First-principles data

Ba2YInS5 [Cmc21] was studied in r2SCAN+rVV10, where its calculated band gap equals 2.1 eV.
Within r2SCAN, ErPd3S4 [Pm-3n] (remark: 4f levels left out) is found to have a calculated band gap of 0.0 eV.
L10 NiPt [P4/mmm] was studied in r2SCAN, where its calculated band gap equals 0.0 eV. Experiment gives Pt0.5Ni0.5 (alloy, disordered fcc, Fm-3m) a band gap of 0 eV (a metal, no gap).
PbAl2O4 [Ama2] was studied in r2SCAN, where its calculated band gap equals 4.5 eV.
Within r2SCAN, BaGeF6 [R-3m] is found to have a calculated band gap of 7.1 eV.
Within r2SCAN, NZP-type BaZr4(PO4)6 is found to have a calculated band gap of 5.2 eV.
Within r2SCAN+U, kieserite-type CoSO4·H2O is found to have a calculated band gap of 3.7 eV.
Within r2SCAN+rVV10, Ag2HgSiTeSe3 [Cm] is found to have a calculated band gap of 0.3 eV.
CuHg2AlSe4 [I-4] was studied in r2SCAN+rVV10, where its calculated band gap equals 0.1 eV.
Within r2SCAN+U, La2MgCoO6 [R-3] is found to have a calculated band gap of 1.9 eV.
Within r2SCAN, CdZnO2 [Pmn21] is found to have a calculated band gap of 0.4 eV.
Within r2SCAN+U, Ba2ScWO6 [R-3m] is found to have a calculated band gap of 0.8 eV.
Within r2SCAN+U, NdVO3 [P-1] (remark: 4f levels left out) is found to have a calculated band gap of 1.4 eV.
Within r2SCAN, Ba2SrV2O8 [R3m] is found to have a calculated band gap of 4.2 eV.
Within r2SCAN, La4O4SeS2 [Amm2] is found to have a calculated band gap of 2.5 eV.
Within r2SCAN, Y4TiSi2O9F6 [Cmcm] is found to have a calculated band gap of 3.3 eV.
Within r2SCAN, Mg2OSe [Pmmn] is found to have a calculated band gap of 3.4 eV.
Within r2SCAN+U, Ga2V4O9 [C2/c] is found to have a calculated band gap of 1.0 eV.
olivine-type Na2ZnCl4 was studied in r2SCAN, where its calculated band gap equals 5.3 eV.
SrAg2O3 [Pmmn] was studied in r2SCAN, where its calculated band gap equals 0.0 eV.
Within r2SCAN, BiScTeO6 [P-31c] is found to have a calculated band gap of 2.6 eV.
Within r2SCAN, MgZn2N2 [P-3m1] is found to have a calculated band gap of 0.7 eV.
CuScSeS [C2/m] was studied in r2SCAN, where its calculated band gap equals 1.0 eV.
Within r2SCAN, Cu2CdSnSe2S2 [Fmm2] is found to have a calculated band gap of 0.2 eV.
Within r2SCAN+rVV10, Ba3LaScS6 [R-3c] is found to have a calculated band gap of 2.4 eV.
Within r2SCAN+U, Zn2Ni11O13 [Immm] is found to have a calculated band gap of 3.1 eV.
Ca3SiO [Imma] was studied in r2SCAN, where its calculated band gap equals 0.3 eV. In the lab, Ca3SiO (Imma) shows a band gap of 0.87 eV (powder, diffuse reflectance).
Within r2SCAN, Ba2GaTaO6 [Fm-3m] is found to have a calculated band gap of 4.5 eV.
Within r2SCAN, CuInSeS [I212121] is found to have a calculated band gap of 0.2 eV. Experimentally, CuInSeS (I-42d) has a band gap of 1.25 eV (powder, diffuse reflectance).
Within r2SCAN, PbB2O3F2 [P31m] is found to have a calculated band gap of 5.9 eV.
Within r2SCAN, gamma′-V2O5 is found to have a calculated band gap of 2.0 eV. Experimentally, V2O5 (layered bulk V2O5, Pmmn) has an optical gap of 2.35 eV (optical measurement from earlier literature).
Within r2SCAN, SrMn2Ge2 [I4/mmm] is found to have a calculated band gap of 0.0 eV.